First-principles data

Q: What does HSE06 give for Zr3Mn3Co3SiGe2 [Imm2] (remark: doubtful: it includes the strain energy of another functional's geometry)?
A: The energy of mixing from ZrMnCoGe and ZrMnCoSi in the F-43m structure is 0.410 meV/atom.

Task: estimate the BLYP+U result for NaGdSe2 [R-3m, #166] (-0.8% equibiaxial strain in (0001)).
Answer: net magnetic moment 1.8 μB per atom

Q: What does PET-OMAD-S (machine-learned potential) give for K5AuI3Br [Cm]?
A: The transverse speed of sound in a polycrystal is 1.279 km/s and the elastic Debye temperature is 124.2 K.

Task: estimate the PET-MAD-S 1.6 (machine-learned potential) result for LaScSe2 [R-3m, #166].
Answer: volume 24 Å³ per atom

Experiment gives TiIrGe (Pnma) a band gap of 0 eV (a metal, no gap).
Q: What does HSEsol give for TiIrGe [F-43m]?
A: The calculated band gap is 0.0 eV.

Experiment gives CaPdF6 (R-3) a volume of 14.18 Å³/atom (diffraction).
Task: estimate the r²SCAN result for CaPdF6 [Fm-3m].
Answer: volume 18 Å³ per atom

Task: estimate the HSE06 result for RbTlIn2Cl4 [P2/m, #10] (+1.2% equibiaxial strain in (010)).
Answer: calculated band gap 2.9 eV

Task: estimate the vdW-DF-cx result for Hf5ZrRh4Cu2 [I4/mmm, #139].
Answer: density of states within about 0.4 eV of the Fermi level 0.788 states/eV per atom

Q: What does PET-OMat-S (machine-learned potential) give for CaNi2P2 [I4/mmm, #139]?
A: The highest zone-centre vibration of the computed cell is 351.1 cm⁻¹.

Measurements on TlBiS2 (R-3m) find a volume of 26.59 Å³/atom (295 K, diffraction).
Q: What does SCAN give for TlBiS2 [R-3m, #166]?
A: The volume is 27 Å³ per atom.

Q: What does GGA-PBEsol give for La3Sb2Te [P-3m1, #164]?
A: The resistivity at 300 K is 24 μΩ cm.

Q: What does r²SCAN give for AuAsTe4 [C2/m, #12] (+0.75% uniaxial deformation along [100])?
A: The calculated band gap is 0.0 eV.

Task: estimate the MS2 result for HfPtCu2 [P4/mmm, #123] (remark: doubtful: it includes the strain energy of another functional's geometry).
Answer: formation energy -0.3 eV per atom

Q: What does vdW-DF2 give for HfPdNiGa [F-43m, #216] (remark: without LO-TO splitting)?
A: The highest zone-center phonon frequency is 138 cm⁻¹.

Q: What does HSE06 give for orthorhombic Cd2SnO4 (-2.4% equibiaxial strain in (100))?
A: The longest distance from Cd to its first shell of neighbours is 2.393 Å and the strain normal to the (100) plane is 2.046 %.

Q: What does GLLB-SC give for In2Al2P3As [P-4m2, #115] (+1.5% uniaxial deformation along [110])?
A: The calculated band gap is 2.0 eV.

Task: estimate the BEEF-vdW result for Mg2ScSn [P4/mmm, #123].
Answer: volume 22 Å³ per atom

Task: estimate the GGA-PBEsol result for CsRbAgSb [Ama2, #40] (-1.5% equibiaxial strain in (001)).
Answer: calculated band gap 1.2 eV

Q: What does GGA-PBEsol give for MgSrAu2Zn2 [P-3m1, #164]?
A: The elastic constant C33 is 76.56 GPa, the elastic constant C44 is 19.82 GPa, the Drude plasma energy (mean over directions) is 5.975 eV, the Drude plasma energy (in the basal plane) is 6.700 eV, the Drude plasma energy (along c) is 4.161 eV and the resistivity times mean free path, ρλ (mean over directions) is 12.18 10⁻¹⁶ Ω m².

Q: What does BEEF-vdW give for Rb2Na2MgZn3As4 [Fmm2, #42]?
A: The volume is 26 Å³ per atom.

Task: estimate the r²SCAN result for MgLaScCd [Imm2, #44].
Answer: volume 27 Å³ per atom

Q: What does GGA-PBEsol give for AgIn3As2Se2 [P-4m2, #115]?
A: The elastic constant C44 is 24.41 GPa, the Poisson's ratio (Hill average) is 0.344, the longitudinal speed of sound in a polycrystal is 3.754 km/s, the transverse speed of sound in a polycrystal is 1.831 km/s and the elastic Debye temperature is 202.2 K.

Task: estimate the r²SCAN result for MgZn6Te7 [R3m, #160].
Answer: density 5.306 g/cm³, mean distance to the nearest neighbour 2.655 Å, lattice constant a 4.354 Å, lattice constant c 74.92 Å and mean distance from the Te site to its 4 nearest neighbours 2.670 Å

Q: What does BLYP give for YAlF6 [Fm-3m, #225] ((001)-plane biaxial strain: +3%, cell clamped out of plane)?
A: The static dielectric constant is 6.

Q: What does G0W0+BSE give for Sc2InAlN4 [C2/m]?
A: The refractive index at 589 nm with excitons is 2.847.

Q: What does GGA-PBEsol give for KNaSrSn [F-43m, #216] (remark: without LO-TO splitting)?
A: The highest zone-center phonon frequency is 139 cm⁻¹.

Q: What does GFN1-xTB (tight binding) give for Ga4AlP3As2 [R3m] (-3% biaxial strain in the (10-10) plane)?
A: The volume is 22 Å³ per atom.

Task: estimate the GGA-PBEsol result for LaPtBiO6 [P312, #149].
Answer: formation energy -1.6 eV per atom

Task: estimate the r²SCAN result for Zr2S [P-3m1].
Answer: resistivity at 300 K 31 μΩ cm

Task: estimate the MACE-MPA-0+D3(BJ) (machine-learned potential) result for Sr3SSe2 [P-3m1, #164] (remark: without LO-TO splitting).
Answer: highest zone-center phonon frequency 232 cm⁻¹

Q: What does r²SCAN give for Sc2FeRu [P4/mmm, #123]?
A: The density of states within about 0.4 eV of the Fermi level is 0.858 states/eV per atom, the spin polarisation near the Fermi level is -51.48 % and the largest spin moment on one atom is 2.436 μB.

Q: What does WC give for ordered Ge0.5Si0.5C [R3m, #160]?
A: The volume is 12 Å³ per atom.